Computed values

According to SCAN+rVV10, ScInN2 [P-4m2] has a volume of 14.9 Å³/atom. At the r²SCAN level, Na2ThAs2 [#164] shows a volume of 26.4 Å³/atom. At the r²SCAN level, Mg4SSeTe2 [#160] shows a volume of 28.9 Å³/atom. According to HISS, CaAg2P [#8] has a volume of 22.8 Å³/atom. At the r²SCAN level, Ni2Sn3 [P-3m1] shows a volume of 18.9 Å³/atom. According to PET-MAD-S 1.6 (machine-learned potential), LaAgCuZn3 [#38] has a volume of 17.8 Å³/atom. At the optB88-vdW level, ordered Sn0.125Ge0.625Si0.25 [#160] shows a volume of 24.7 Å³/atom. According to HSEsol, TmSc2O4I [#123] has a volume of 15.5 Å³/atom. Experiment gives FeTe2 (Pnnm) at ambient pressure a volume of 21.44 Å³/atom (diffraction). At the PBEsol level, marcasite FeTe2 [#58] (at 3 GPa) shows a volume of 19.9 Å³/atom. At the PBEsol level, ordered Hg0.5Zn0.5Se [#8] (at 2 GPa) shows a volume of 24.6 Å³/atom. At the PET-OMat-S+D3(BJ) (machine-learned potential) level, SbSeCl [#156] shows a volume of 27.9 Å³/atom. At the r²SCAN level, TaZnSi2 [P4/mmm] shows a volume of 14.6 Å³/atom. At the HSE06 level, SrMgZnN2 [#107] shows a volume of 16.2 Å³/atom. Measurements on KYS2 (R-3m) find a volume of 25.54 Å³/atom (293 K, diffraction). According to PBEsol, KYS2 [#160] has a volume of 25.3 Å³/atom. At the SevenNet-l3i5 (machine-learned potential) level, γ′-Ni4N shows a volume of 10.2 Å³/atom. According to r²SCAN, K2SrSnTe4 [#121] has a volume of 37.2 Å³/atom. According to MACE-MPA-0 (machine-learned potential), Rb3CdH5 [#140] has a volume of 21.8 Å³/atom. According to r²SCAN, HfZr2CN2 [#71] has a volume of 12.2 Å³/atom. According to PBEsol, Y2RuAgC [#123] has a volume of 18.7 Å³/atom. At the PBEsol level, In2SnPb [#119] (-2% uniaxial strain parallel to [010]) shows a volume of 27.0 Å³/atom. At the HSE06 level, Cd4MgSeTe4 [R3m] shows a volume of 33.7 Å³/atom. At the r²SCAN+rVV10 level, SnPbSi2S6 [#149] shows a volume of 23.9 Å³/atom. According to rVV10, SrMgAl4 [#191] (-1% uniaxial strain parallel to [11-20]) (remark: doubtful: the k-mesh, or the interpolation on it, may be too coarse) has a volume of 22.5 Å³/atom. At the HSE06 level, CdBi3N [#221] shows a volume of 24.2 Å³/atom. At the HSE12 level, Al3Ga2PAs4 [#44] shows a volume of 22.3 Å³/atom. At the PET-OMAD-S (machine-learned potential) level, Ag3Cu2 [#12] shows a volume of 14.6 Å³/atom. According to LDA, In4NAs3 [#38] has a volume of 23.7 Å³/atom. According to vdW-DF-C09, Ga2InNSb2 [Cm] has a volume of 23.9 Å³/atom. According to rVV10, AgIn2SnBi [P3m1] has a volume of 29.4 Å³/atom. According to GFN1-xTB (tight binding), Sn5Si2C [#156] (at 2 GPa) has a volume of 24.0 Å³/atom. At the PET-MAD-S 1.6 (machine-learned potential) level, TaWPd2 [#99] shows a volume of 15.9 Å³/atom. In the lab, Mg2PN3 (Cmc21) shows a volume of 10.87 Å³/atom (diffraction). At the r²SCANh level, Mg2PN3 [#36] shows a volume of 10.7 Å³/atom.